Computed values

MnCo2Ni (P4/mmm) by DFT-LDA (remark: not the ground state; doubtful) => N(E) within ~0.2 eV of EF 1.605 states/eV per atom, ⟨vF⟩ 2.681 10⁵ m/s, GH 162.2 GPa, VRH Young's modulus 413.1 GPa, C11 583.0 GPa, C12 96.60 GPa
C14H8Se2 (P21/c), at 3 GPa by GW (G0W0 from PBE) => calculated band-gap energy 3.71 eV
MnPtO4 (C2/m) by r²SCAN+D3(BJ) => maximum local spin moment 2.977 Bohr magnetons
Mg2MnSe3 (Imm2), at 2 GPa by PET-OMat-S (machine-learned potential) => atomic volume 25.4 A^3/atom
MoRuAl (P-6m2) by r2SCAN meta-GGA => atomic volume 14.6 A^3/atom
TaNbRu2Cu4 (Pmm2) by r²SCAN-L => calculated band-gap energy 0.00 eV
Pt4Cu3 (R3), -1% uniaxial deformation along [1-100] by GGA-PBEsol => N(E) within ~0.2 eV of EF 0.806 states/eV per atom, elastic strain energy 1.037 meV per atom, uniaxial stress (tension positive) -2.050 GPa
SnSi3O8 (Immm), uniaxial strain ∥ [100]: -2.25%, transverse dimensions constant by GGA-PBEsol => hole effective mass (harmonic mean over directions) 1.329 m_e, elastic strain energy 9.611 meV per atom, uniaxial stress (tension positive) -15.08 GPa
Co4Ga (I4/m), spins antiparallel between neighbouring (001) planes by DFT-LDA (remark: doubtful: it includes the strain energy of another functional's geometry) => relative energy (reference: run with ferromagnetic initial moments) 19.76 meV per Co atom
CeAgCd2 (Pm-3m) by GGA-PBEsol => density 8.798 g/cm3, average nearest-neighbour interatomic distance 2.928 angstrom, lattice parameter a 7.094 angstrom
CaRhCoP2 (I-4m2), at 12 GPa by r2SCAN meta-GGA => volume change -7.732 %
Tl2LiTiCl6 (P-3m1) by GGA-PBEsol => calculated band-gap energy 0.00 eV
TiIrCoCu (F-43m) by GGA-PBEsol => atomic volume 12.7 A^3/atom
Mg2SnS2Te (P3m1) by HSE06 hybrid DFT => calculated minimum vertical band gap 2.000 eV
TiPt7 (P-6m2) by r2SCAN meta-GGA => N(E) within ~0.2 eV of EF 1.122 states/eV per atom, GH 65.76 GPa, VRH Young's modulus 182.0 GPa, C11 388.6 GPa, C12 212.7 GPa, C13 193.0 GPa
SrMg3PbN4 (Cm), +1.5% uniaxial strain along [001] by GGA-PBEsol => elastic strain energy 0.790 meV per atom, uniaxial stress (tension positive) 1.095 GPa
C6HF2N3O6 (C2), at 1.5 GPa by rVV10 => atomic volume 11.3 A^3/atom
MnSTe (P-6m2) by rev-vdW-DF2 (remark: not the ground state; doubtful: it relaxed to a cell whose proportions differ from the given one's by over 8%) => heat of formation -0.28 eV per atom
ScB3N4 (P-43m), P-42m ordering by GGA-PBEsol => atomic volume 7.7 A^3/atom
NbGeO4 (I-4) by HSE06 hybrid DFT => calculated band-gap energy 0.00 eV
TiAgGe2 (P4/nmm), keeping the HfAgGe2 lattice by HSE06 hybrid DFT => C33 112.5 GPa, C44 45.24 GPa, Poisson's ratio νH in the Hill approximation 0.266, polycrystalline longitudinal sound velocity 4.423 km/s, polycrystalline shear wave velocity 2.496 km/s, θD from the mean sound velocity 316.6 K
BaSr2Hg4 (Immm) by GGA-PBEsol => softest optical mode frequency at q = 0 (negative if unstable) 30.48 cm⁻¹
Ti5Ru6 (Immm), (100) in-plane biaxial strain of +2% by r2SCAN meta-GGA => calculated band-gap energy 0.00 eV
ErCuGe (P63/mmc) by GGA-PBEsol => heat of formation -0.67 eV per atom
LaAlTa2O8 (P2) by GGA-PBEsol (remark: doubtful) => hole effective mass (harmonic mean over directions) 2.437 m_e
ZnTe (P6422), at 6 GPa by GGA-PBEsol => atomic volume 23.0 A^3/atom; vs measured: ZnTe (F-43m) at ambient pressure: volume 28.22 Å³/atom (diffraction)
CsLi2I3 (P-4m2) by HSE06 hybrid DFT => C33 19.36 GPa, C44 7.79 GPa, Poisson's ratio νH in the Hill approximation 0.292, polycrystalline longitudinal sound velocity 2.410 km/s, polycrystalline shear wave velocity 1.306 km/s, θD from the mean sound velocity 128.7 K
Au3Cd2AsO6 (C2/m) by r2SCAN meta-GGA => heat of formation -0.84 eV per atom
Au2HfS2Se (C2/m) by GGA-PBEsol => heat of formation -0.63 eV per atom
Fe6Co (R-3m) by GGA-PBEsol => bulk modulus K 209 GPa
Ir7Sn (Fm-3m) by r2SCAN meta-GGA => N(E) within ~0.2 eV of EF 0.743 states/eV per atom, GH 177.2 GPa, VRH Young's modulus 450.9 GPa, C11 520.4 GPa, C12 235.1 GPa, C44 204.8 GPa
Mn2SnGe (I4mm), (001) in-plane biaxial strain of +1% by HSE06 hybrid DFT => N(E) within ~0.2 eV of EF 0.214 states/eV per atom, ⟨vF⟩ 2.572 10⁵ m/s, elastic strain energy 1.606 meV per atom, ⟨σ∥⟩ (tension positive) 2.046 GPa